Computed values

Compound & Symmetry & System & experiment & Functional & Result \\
\hline
Al2NbVTe6 & P1 & - & - & r2SCAN+rVV10 & maximum local moment m$_{max}$ 2.29 μ_B; magnetisation μ$_{0M}$ 0.00 T; lowest energy among non-FM spin configurations, referenced to FM -16 meV per magnetic atom \\
(0001) YScO$_2$ surface & R$\bar{3}$m & - & - & r²SCAN & vacuum work function 3.69 eV \\
MoFe$_3$Au$_3$ZnSn & P4mm & - & - & r²SCAN & V/N 16.1 Å3/atom \\
Cu$_2$NiO$_3$ & Cmmm & - & - & r2SCAN+U & net magnetization 0.00 μB per atom \\
BaCr$_2$S$_5$ & Fd$\bar{3}$m & - & - & r²SCAN & maximum local moment m$_{max}$ 1.93 μ_B; magnetisation μ$_{0M}$ 0.23 T; Fermi-level spin polarization magnitude 100 %; lowest energy among non-FM spin configurations, referenced to FM 9 meV per magnetic atom \\
Y$_5$Fe$_2$Ni & P3m1 & - & - & r²SCAN & net magnetization 0.40 μB per atom \\
ZrNbMoS5 & P3 & - & - & r2SCAN+rVV10 & heat of formation -1.33 eV per atom \\
Ga2Ge3Bi5 & P1 & - & - & r2SCAN+rVV10 & V/N 31.2 Å3/atom \\
BeMoN2 & R3m & - & - & derived from r2SCAN and from AFQMC on cohesion (with the RPA's size correction) & E$_{coh}$/V (AFQMC) 0.665 eV/Å³ \\
TiV2O6 & C2/m & - & - & r2SCAN+U & net magnetization 0.00 μB per atom \\
(100) YCoSi$_2$ surface & P2$_1$/m & - & - & r²SCAN & surface energy σ 1.57 J m⁻² \\
YCF7 & P21/c & - & - & r2SCAN+rVV10 & calculated lowest direct bandgap 8.14 eV \\
Mn$_2$MoGe & Fm$\bar{3}$m & double counting: fixed, bands: pbesol, kelvin: 600 & - & PBEsol+DMFT at 600 K with a fixed double counting & magnetic-ion contribution to the states at the poorer edge of the DMFT gap (0 if there is no gap or a wide band sets it) 0.00 % \\
Ru3Te5 & Pmn21 & - & - & r2SCAN+rVV10 & V/N 22.2 Å3/atom \\
zircon ScVO$_4$ & - & - & bulk modulus = 178 GPa (zircon, 300 K, high-pressure powder XRD) & r²SCAN & bulk modulus B 165 GPa \\
NaCrN$_2$ & I$\bar{4}$2d & nonmagnetic calculation & - & r²SCAN & mass per unit volume 3.25 g/cm3; cohesive energy (E$_{coh}$) 4.00 eV per atom; Fermi-level density of states 0.501 per eV per atom \\